Calculated properties

Crystal	Symmetry	Case	Functional	Result	lab value
RbPbCl3	Pnma	-	r²SCAN+rVV10	average volume per atom 29.9 Å³ per atom	-
RaSrHf2O6	Imm2	-	hybrid DFT (HSE06)	computed smallest direct band-gap energy Eg,dir 5.49 eV	-
monoclinic NaLiTeO4	P2/c, monoclinic	-	r²SCAN+rVV10	shear modulus of elasticity 39 GPa; E-modulus 98 GPa	-
triclinic V3O4	P-1, triclinic	-	r²SCAN+U	transport spin polarization for the optimal current direction 0.0 %; maximum altermagnetic spin splitting 0.00 eV; average altermagnetic (AM) splitting of opposite-spin bands 0.000 eV	-
cubic Rb2NiVCl6	Fm-3m, cubic	-	r²SCAN+rVV10	average volume per atom 23.4 Å³ per atom	-
triclinic Na3Mn2O5	P-1, triclinic	element: Mn	PBEsol+U+V (U and V by linear response)	highest PBEsol+U+V on-site magnetic moment 3.49 Bohr magnetons	-
orthorhombic PbYCuS3	Pnma, orthorhombic	-	DFT (r2SCAN)	average volume per atom 21.8 Å³ per atom	-
Ba2Fe2Al2H13	P1	element: Fe	DFT (r2SCAN)	range of ⁵⁷Fe Mössbauer isomer shifts across sites 0.11 mm/s; iron-57 quadrupolar splitting (QS) 0.45 mm/s	-
orthorhombic Ba2SmInSe5	Cmc21, orthorhombic	-	r²SCAN+rVV10	crystallographic density Dx 5.73 g/cm3; energy relative to the most stable decomposition products -11 meV/atom	-
CoBO3	C2221	-	r²SCAN+U	crystallographic density Dx 4.39 g/cm3	-
monoclinic Ce2YbUO6	P21/c, monoclinic	-	r²SCAN+U	average volume per atom 15.5 Å³ per atom	-
orthorhombic CuGaS2	Pna21, orthorhombic	-	DFT (r2SCAN)	net spin moment 0.00 μ_B/atom	-
SrSO4	I41/a	-	DFT-PBE	enthalpy of formation -2.17 eV/atom	SrSO4 (Pnma): formation enthalpy -1453.1 kJ/mol (298 K)
rhombohedral NaNdS2(10-14)	R-3m, rhombohedral	-	DFT (r2SCAN)	surface energy γ 0.48 J/m^2	-
triclinic PaXeF9	P1, triclinic	species: F2	r²SCAN+D4	energy required to liberate one F2 molecule 1.68 eV per molecule; mass of F2 liberated in step 1 per unit mass of starting material 7.1 %	-
triclinic Y4CuCo3O12	P-1, triclinic	-	r²SCAN+U	enthalpy of formation -2.54 eV/atom	-
tetragonal CdMn2S4	I41/amd, tetragonal	-	r²SCAN+rVV10	computed smallest direct band-gap energy Eg,dir 0.37 eV	-
Ti3Fe2Os2Si	R-3m	-	hybrid DFT (HSE06)	computed Eg 0.80 eV	-
trigonal TlLuOS	P-3m1, trigonal	-	hybrid DFT (HSE06)	computed smallest direct band-gap energy Eg,dir 2.86 eV	-
cubic Cs2NaLaF6	Fm-3m, cubic	-	DFT-PBE	bulk modulus 28 GPa	-
tetragonal Pd5CdSb	P4/mmm, tetragonal	-	DFT (r2SCAN)	crystallographic density Dx 10.54 g/cm3; energy relative to the most stable decomposition products 0 meV/atom; cohesion energy 3.85 eV/atom; DOS at EF 0.28 per eV per atom	-
tetragonal CuFeSe2	P-42m, tetragonal	-	DFT-PBE	maximum on-site magnetic moment 3.01 Bohr magnetons; volume magnetization μ0M 0.00 T; absolute DOS spin polarization at EF 0.0 %; E(lowest non-FM order) − E(FM) -416 meV per magnetic atom	-
trigonal Y2SiIBr	P3m1, trigonal	gap: HSE06, wavelength: 1310, thickness: 500	r²SCAN+rVV10	computed EP at the smallest direct gap 1.42 eV	-
monoclinic LiAgCrF6	C2/c, monoclinic	-	r²SCAN+U	enthalpy of formation -2.52 eV/atom	-
trigonal CsBa2InPa2O9	P3m1, trigonal	-	DFT (r2SCAN)	average volume per atom 16.6 Å³ per atom	-
Cs3NiO2(SeO3)	P-1	-	r²SCAN+U	enthalpy of formation -1.46 eV/atom	-
tetragonal Mn2Fe7Pt3Si8	P4/mmm, tetragonal	-	DFT-PBE	enthalpy of formation -0.45 eV/atom	-
trigonal Sr2H3Br	P-3m1, trigonal	-	r²SCAN+rVV10	crystallographic density Dx 4.03 g/cm3; energy relative to the most stable decomposition products 6 meV/atom; cohesion energy 3.22 eV/atom	-
monoclinic BaCuSi2O6	P2/m, monoclinic	-	DFT (r2SCAN)	average volume per atom 14.7 Å³ per atom	BaCuSi2O6 (I41/acd): volume 14.07 Å³/atom (293 K, diffraction)
rhombohedral Ba2BiNbO6	R-3, rhombohedral	-	DFT (r2SCAN)	average volume per atom 15.8 Å³ per atom	-
Ba4CaCdBi4	I222	-	DFT-PBEsol	enthalpy of formation -0.85 eV/atom	-
orthorhombic Ba3AsN	Pnma, orthorhombic	-	r²SCAN+rVV10	enthalpy of formation -1.04 eV/atom	-